Computed values

3R-MoSe2 (space group R3m) | DFT-HSE06 | calculated min. direct gap 1.908 eV; vs measured: MoSe2 (2H, P63/mmc): smallest direct gap 1.6 eV
alpha-trisilicon tetranitride | PBE0@PBE | calculated min. direct gap 6.936 eV; vs measured: optical gap 5.6 eV (powder, diffuse reflectance edge)